First-principles data

At the r2SCAN level, Sr2Pd3Pt (#166) shows a formation energy of -0.7 eV per atom. According to LDA, a sheet of beta-GaSe (4 layers) has a theoretical smallest direct gap of 0.976 eV. In the lab, bulk GaSe (P63/mmc) shows a smallest direct gap of 1.97 eV (powder, diffuse reflectance). According to HSE06@PBE, Cd2SSe (R3m) has a theoretical smallest direct gap of 1.394 eV. At the HSE06 level, B1 PbSe shows a theoretical band gap of 0.9 eV. As measured, it has a band gap of 0.26 eV (rocksalt, direct). According to LDA, the (001) surface of Ti2MoSi6 (C222) (6.5 Å film) (remark: doubtful: it includes the strain energy of another functional's geometry) has a surface energy of 2.4 J/m². According to r2SCAN, the ordered In0.5Ga0.5N (11-20) surface (#166) (4.7 Å film) has a surface energy of 2.0 J/m². According to r2SCAN, Hg2TiSe4 (#5) has a volume of 28 Å³ per atom. At the MACE-MPA-0+D3(BJ) (machine-learned potential) level, CaMgO4 (#14) shows a lowest optical phonon at the zone centre (negative if imaginary) of 118.3 cm⁻¹. At the r2SCAN level, the inverse Heusler Mn2CoSi (110) surface (#216) (4.0 Å film) shows a net magnetic moment of 2.2 μB per atom. At the revPBE level, neutral antisite Sn on the Pb sublattice (site 1 of 2) in Pb2SnTiO6 (#160) (30-atom cell) shows a theoretical widest gap near the Fermi level of 2.013 eV and a theoretical gap between filled and empty levels of 2.013 eV. At the HSEsol level, TaVO5 (#10) shows a theoretical band gap of 2.1 eV. According to PBEsol, Li6ZnCl8 (Fm-3m) has a lattice constant a of 10.16 Å. At the r2SCAN level, the TiNbSi4 (100) surface (#51) (3.6 Å film) shows a density of states within about 0.2 eV of the Fermi level of 0.633 states/eV per atom. At the PBE level, a (100) film of VO2 (about 11 Å thick) shows a work function of 5.7 eV. At the PBE level, the (11-20) surface of LiGaTe2 (R3m) (6.6 Å film) shows a surface energy of 0.2 J/m². According to rSCAN, the CsNbF6 (11-20) surface (#148) (8.0 Å film) has an electron affinity of 4.0 eV. According to PBE, Sc incorporated on the Zr sublattice in CaZrPt6 (#123) (1 in 4) (remark: doubtful) has a density of states within about 0.4 eV of the Fermi level of 0.671 states/eV per atom. At the r2SCAN level, the (10-10) face of low quartz (SiO2) (10.0 Å film) shows an electron affinity of 3.9 eV. Experimentally, SiO2 (amorphous) has an electron affinity of 0.9 eV (298 K). At the PBE level, the (110) surface of BaFe2S3 (Cmcm) (20.3 Å film) (remark: doubtful) shows a work function of 3.4 eV. At the r2SCAN level, Pb incorporated on the In sublattice in InGa2P3 (#119) (1 in 5) shows a lattice constant a of 3.962 Å, a lattice constant c of 17.07 Å, a mean distance from the doped site to its 4 nearest neighbours of 2.679 Å and a change in volume per atom of 1.520 %. According to MEAM (force field), the (111) surface of NiCu2 (Fm-3m) (12.7 Å film) has a surface energy of 0.9 J/m². At the PBE0@PBE level, the (001) surface of BiS2 (C2/m) (4.4 Å film) shows a theoretical smallest direct gap of 3.061 eV. At the rigid-ion Morse (force field) level, Mg2Ti3SnO10 (#8) shows a bulk modulus of 160 GPa. According to PBEsol, a neutral Ir self-interstitial in K4IrO4 (#87) (36-atom cell) has a net spin moment of the cell of 9 μB and a largest spin moment on one atom of 1.084 μB.